compound & space group & functional & result & lab value \\
\hline
CsTaO3 & C2/m & HSE06 & calculated direct band gap 5.19 eV & - \\
K$_3$ZrS$_3$O$_{12}$F & R3, rhombohedral & HSE06 & calculated direct band gap 4.51 eV; calculated band-gap energy (incl. SOC) 4.48 eV; density 2.84 g/cc; formation energy with respect to competing phases 95 meV/atom & - \\
Ac$_2$Se$_3$ & Pnma, orthorhombic & HSE06 & calculated direct band gap 1.72 eV & - \\
ordered Na$_{1.5}$Li$_{0.5}$ZrO$_3$ & C2/m, monoclinic & r²SCAN & calculated direct band gap 5.02 eV & - \\
SnGe7 & I-42m & HSE06 & calculated direct band gap 0.32 eV; density 5.35 g/cc & SnGe7 (alloy, Fd-3m): band gap = 0.46 eV (film, 295 K, photoluminescence peak) \\
Sc$_2$CI$_2$ & P$\bar{3}$m1, trigonal & HSE06 & calculated direct band gap 1.97 eV & - \\
TiSi5O12 & C2 & HSE06 & calculated direct band gap 6.45 eV & - \\
Al$_2$MnO$_5$ & Cmcm, orthorhombic & HSE06 & calculated direct band gap 2.71 eV & - \\
AlGa$_3$In$_8$As$_{12}$ & I$\bar{4}$, tetragonal & HSE06 & calculated direct band gap 0.73 eV; calculated band-gap energy (incl. SOC) 0.61 eV & - \\
MgLiNaSiTe$_4$ & I$\bar{4}$, tetragonal & HSE06 & calculated direct band gap 2.74 eV; calculated band-gap energy (incl. SOC) 2.22 eV & - \\
In2(NH2)S2F & C2/m & HSE06+D3 & calculated direct band gap 1.91 eV; calculated band-gap energy (incl. SOC) 1.91 eV; density 4.65 g/cc; formation energy with respect to competing phases 99 meV/atom & - \\
V$_4$Cu$_3$Ag$_9$O$_{16}$ & P1, triclinic & HSE06 & calculated direct band gap 1.88 eV; calculated band-gap energy (incl. SOC) 1.77 eV & - \\